Simulation summary

Q: What does r2SCAN+U give for Fe7O8 (Immm)?
A: The magnetic moment is 0.40 Bohr magnetons per atom.

Task: estimate the r2SCAN+rVV10 result for CsBa4Au3Sb2 (R3m, No. 160).
Answer: calculated band gap 0.47 eV

Task: estimate the G₀W₀@r2SCAN result for RuPS (P2_1/c, No. 14) (start: r²SCAN).
Answer: minimum direct band gap Eg (G0W0 on r2SCAN) 1.87 eV and energy difference between the lowest direct and fundamental quasiparticle gaps (G₀W₀, r²SCAN starting point) 0.11 eV

Task: estimate the DFT-r2SCAN result for V2ReO6 (P-31m, No. 162).
Answer: formation enthalpy -2.27 eV per atom

Q: What does DFT-HSE06 give for NaCl-type lutetium nitride?
A: The calculated smallest valence-to-conduction band separation at the same k-point is 1.63 eV and the calculated density is 11.66 g/cm^3.
When it is measured, the smallest direct gap is 1.6 eV (optical interband edge) and the density is 11.6 g/cm³ (cubic, 298 K).

Task: estimate the DFT-r2SCAN result for TlLaOSe (P-3m1, No. 164).
Answer: magnetic moment 0.00 Bohr magnetons per atom

Q: What does a test of r2SCAN's magnetic order (no splitting calculated) give for Ag2NiF6 (P2_1/c, No. 14)?
A: The average altermagnetic spin splitting (HSE06) is 0.000 eV.

Task: estimate the DFT-r2SCAN result for Ba3HfNb2O9 (P-3m1).
Answer: calculated density 7.24 g/cm^3, ΔE vs. competing phases 20 meV atom⁻¹, atomisation energy per atom 6.67 eV per atom and total DOS at the Fermi energy 0.29 per eV per atom